DFT results

## hexagonal Pb$_{2}$W (space group P6$_{2}$22)
DFT (LDA) results
electronic DOS g(E$_{F}$): 0.700 states/eV per atom

## rock-salt GeS (space group Fm-3m)
DFT (PBEsol) results
cell volume per atom: 19.0 Å³ per atom
observed: GeS (Pnma): volume = 20.48 Å³/atom (diffraction)

## tetragonal Zn$_{2}$Na$_{2}$O$_{3}$ (space group P4$_{3}$2$_{1}$2)
DFT (r2SCAN) results
cell volume per atom: 12.7 Å³ per atom
observed: Zn2Na2O3 (P21/c): volume = 12.91 Å³/atom (diffraction)

## rhombohedral Sc$_{2}$SrB$_{2}$O$_{7}$ (space group R32)
MACE-MPA-0 (machine-learned potential) results
enthalpy of formation: -3.14 eV atom⁻¹

## orthorhombic Ga$_{4}$N$_{3}$As (space group Amm2), at 1.5 GPa
DFT (r2SCAN) results
DOS near E$_{F}$ (about ±0.2 eV): 0.061 states/eV per atom

## Mg$_{2}$H$_{2}$O$_{3}$, atomically thin sheet, +0.75% biaxial strain in its plane
DFT (PBEsol) results
remark: without LO-TO splitting
top zone-centre optical mode: 3836 cm^-1

## rock-salt calcium telluride
DFT (LDA) results
enthalpy of formation: -1.75 eV atom⁻¹
observed: formation enthalpy = -63 kcal/mol

## PbSrFeBiO6 (space group F-43m), at 9 GPa
DFT (r2SCAN) results
remark: not the ground state
DOS near E$_{F}$ (about ±0.2 eV): 0.075 states/eV per atom
spin polarization near the Fermi level: 30.93 %
highest spin magnetic moment among all atomic sites: 4.001 Bohr magnetons

## ScAlN2 (space group R-3m), +1% biaxial strain in the (10-10) plane
MACE-MPA-0 (machine-learned potential) results
cell volume per atom: 10.1 Å³ per atom

## zinc-blende gallium antimonide
PET-MAD-S 1.6 (machine-learned potential) results
polycrystalline shear modulus in the Voigt-Reuss-Hill approximation: 28.52 GPa
Young's modulus (Voigt–Reuss–Hill average): 71.58 GPa
c$_{11}$: 74.36 GPa
c$_{12}$: 35.78 GPa
c$_{44}$: 37.08 GPa
ν$_{H}$: 0.255
observed: shear modulus = 34.2 GPa (isotropic average of measured elastic constants), Young's modulus = 88 GPa (zincblende, isotropic polycrystal average), C11 = 88.4 GPa (cubic, single crystal), C12 = 40.33 GPa (cubic, single crystal, 298 K), C44 = 43.3 GPa (cubic, 298 K), Poisson's ratio = 0.248 (isotropic average of measured elastic constants)

## hexagonal AuAgSr$_{2}$As$_{2}$ (space group P$\bar{6}$m2)
PET-OMat-S (machine-learned potential) results
cell volume per atom: 25.5 Å³ per atom

## rhombohedral Cu$_{4}$Ni (space group R$\bar{3}$m), -1.2% uniaxial strain along [0001]
DFT (PBEsol) results
remark: doubtful
mean transverse normal strain: 0.303 %

## rhombohedral GaScMgO$_{4}$ (space group R3m), +1.5% uniaxial strain along [0001]
TPSS results
electron effective mass: 0.40 m0

## monoclinic KH$_{2}$PO$_{3}$S (space group Cm), +3% biaxial strain in the (100) plane, other dimensions held
DFT (PBEsol) results
static dielectric constant ε$_{0}$: 7.4

## tetragonal sodium bismuth sulfide (space group I4$_{1}$/amd), +2% biaxial strain in the (001) plane
PET-OMat-S (machine-learned potential) results
cell volume per atom: 24.7 Å³ per atom

## monoclinic Ni$_{2}$CoB$_{3}$ (space group C2/m), at 1.5 GPa
DFT (r2SCAN) results
cell volume per atom: 7.8 Å³ per atom